PBE+D3 run on As2 Se3 (space group R-3m) (remark: without LO-TO splitting) finished: highest zone-center phonon = 251 cm⁻¹
PBE+D3(BJ) run on S4 Sn1 W1 (space group P-6m2) (remark: doubtful: the cell is unstable against strain in DFT) finished: elastic constant C11 = 193.2 GPa, elastic constant C12 = 57.72 GPa, elastic constant C13 = 8.50 GPa, elastic constant C33 = 50.56 GPa, elastic constant C44 = -14.13 GPa
DFT-PBE run on Nb2MnC2 (space group P4/mbm) finished: largest spin moment on one atom = 1.570 μB
DFT (LDA) run on Al1 As2 Ga2 Sb1 (space group Imm2), uniaxially strained by -1.5% along [100] finished: volume = 24 Å³ per atom
MS2 run on S2 W1, nanosheet finished: electron affinity = 3.9 eV
DFT-PBE run on NaLiNb2O6 (space group R3), +3% uniaxial strain along [0001], other dimensions held (remark: doubtful: the result may have an error that comes from the set-up or the analysis) finished: electron effective mass = 1.54 electron masses
MACE-MPA-0 (machine-learned potential) run on Ag2 S1 (space group Cmcm) (remark: doubtful: it relaxed to a cell whose proportions differ from the given one's by over 8%) finished: lowest optical phonon at the zone centre (negative if imaginary) = 42.55 cm⁻¹
DFT-r2SCAN run on ordered In1.5Al0.5NP (space group P3m1), same cell size and shape as Ga3AlN2P2 finished: density of states within about 0.2 eV of the Fermi level = 0.066 states/eV per atom
DFT-PBE run on 1T-TiTe2 (space group P-3m1) finished: volume = 30 Å³ per atom; vs measured: volume = 26.76 Å³/atom (diffraction)
PBEsol0 run on SnCSi2O8 (space group C2), -2.25% biaxial strain in the (001) plane finished: calculated smallest direct gap = 5.414 eV
DFT (LDA) run on TaWS2Se2 (space group P3m1), at 2 GPa finished: density of states within about 0.2 eV of the Fermi level = 0.434 states/eV per atom
DFT-PBE run on ZrTiSe4 (space group P-4m2), at 3 GPa finished: calculated band gap = 0.0 eV
PBE+rVV10L run on Mo4SSe5Te2 (space group Pm) finished: calculated smallest direct gap = 1.005 eV
DFT-PBEsol run on Ga5P4As (space group I-4) finished: hole mass (harmonic mean over directions) = 0.183 m_e, shear modulus (Hill average) = 51.05 GPa, Young's modulus (Hill average) = 126.7 GPa, elastic constant C11 = 139.8 GPa, elastic constant C12 = 47.36 GPa
DFT-r2SCAN run on A15 Nb3Si finished: formation energy = -0.4 eV per atom
DFT-PBE run on TaNb5P6 (space group P-6) (remark: doubtful) finished: density of states within about 0.4 eV of the Fermi level = 0.423 states/eV per atom
DFT-PBEsol run on monoclinic InGaO3 (space group C2/m), +3% biaxial strain in the (010) plane finished: calculated band gap = 1.4 eV; vs measured: unstrained InGaO3 (β-Ga2O3 type, C2/m): band gap = 3.3 eV (approximate)
MACE-MPA-0 (machine-learned potential) run on ordered AgAsS1.5Te1.5 (space group Cm) finished: lowest optical phonon at the zone centre (negative if imaginary) = -30.34 cm⁻¹
revPBE run on Au2 La3 Li1 O6 (space group C2/m) finished: formation energy = -2.3 eV per atom
WC run on cubic antiperovskite Ca3PbO (remark: doubtful) finished: shear modulus (Hill average) = 44.17 GPa, Young's modulus (Hill average) = 105.5 GPa, elastic constant C11 = 103.0 GPa, elastic constant C12 = 34.66 GPa, elastic constant C44 = 52.46 GPa, Poisson's ratio (Hill average) = 0.194
DFT-PBEsol run on C2 Cr1 Ta1 (space group R-3m), ferromagnetic (10-11) sheets with alternating magnetization finished: volume = 10 Å³ per atom
PBE+D3(BJ) run on 2H-PbI2, (0001)-plane biaxial strain: -2.25% finished: volume = 41 Å³ per atom; vs measured: unstrained PbI2 (P-3m1): volume = 41.79 Å³/atom (diffraction)
mBJ run on Ga2Al2SnO8 (space group C2/m) finished: hole mass (harmonic mean over directions) = 3.247 m_e
DFT-r2SCAN run on D019 Ti3Ga (space group P63/mmc) finished: density = 5.475 g/cm³, mean distance to the nearest neighbour = 2.784 Å, lattice constant a = 5.687 Å, lattice constant c = 4.620 Å, mean distance from the Ga site to its 12 nearest neighbours = 2.828 Å; vs measured: a = 5.76 Å (D0_19 (Ni3Sn type))